{"compound": "WSe3", "space_group": "P4/nmm", "method": "BLYP", "calculated band gap [eV]": 0.00}
{"compound": "half-Heusler TaFeSb", "system": "+3% uniaxial strain along [110], other dimensions held", "method": "LDA+SOC", "calculated band gap [eV]": 0.70, "experiment": "unstrained TaFeSb (F-43m): band gap 0.53 eV (room-temperature FTIR reflectance)"}
{"compound": "RuIrO4", "space_group": "Cmmm", "method": "LDA (VWN)", "calculated band gap [eV]": 0.00}
{"compound": "Si5Ge3", "space_group": "P-43m", "system": "at 2 GPa", "method": "GW (G₀W₀@PBE)", "calculated band gap [eV]": 0.87}
{"compound": "HfO2", "space_group": "Pa-3", "method": "HSE06@PBE", "calculated band gap [eV]": 5.78, "experiment": "HfO2 (amorphous): band gap 5.7 eV (electron energy loss spectroscopy)"}
{"compound": "Zn2SSe", "space_group": "P-4m2", "method": "GW (G₀W₀@PBE)", "calculated band gap [eV]": 2.43}
{"compound": "CuNb", "space_group": "Cmcm", "method": "AM05", "calculated band gap [eV]": 0.00}
{"compound": "LiAg7O4", "space_group": "C2/m", "system": "+1.5% biaxial strain in the (100) plane", "method": "PBE+D3(BJ)", "calculated band gap [eV]": 0.34}
{"compound": "GaAl2Sb3", "space_group": "P3m1", "system": "+0.8% biaxial strain in the (10-10) plane", "method": "GW (G₀W₀@PBE)", "calculated band gap [eV]": 0.98}
{"compound": "PbSrTi2O6", "space_group": "P4mm", "method": "PBE", "calculated band gap [eV]": 1.80, "experiment": "Pb0.5Sr0.5TiO3 (alloy): optical gap 3.55 eV (film)"}
{"compound": "P-Cu2WS4", "system": "+3% biaxial strain in the (001) plane", "method": "PBE0", "calculated band gap [eV]": 2.85, "experiment": "unstrained Cu2WS4 (I-42m): band gap 2.1 eV (powder, diffuse reflectance)"}
{"compound": "MgAg6P4", "space_group": "P-6m2", "method": "PBE", "calculated band gap [eV]": 0.00}
{"compound": "GaAl2BN4", "space_group": "Cm", "method": "HSE06@PBE", "calculated band gap [eV]": 4.39}
{"compound": "Ge3Si", "space_group": "P63mc", "method": "HSEsol", "calculated band gap [eV]": 0.69}
{"compound": "CsPbClI2", "space_group": "Pmmm", "method": "GW (G₀W₀@PBE)", "calculated band gap [eV]": 3.52}
{"compound": "hexagonal H2CdO2", "system": "-0.8% biaxial strain in the (0001) plane", "method": "GW (G₀W₀@PBE)", "calculated band gap [eV]": 3.33, "experiment": "H2CdO2 (P-3m1): band gap 4.45 eV (nanostructure, 40 nm, optical absorption)"}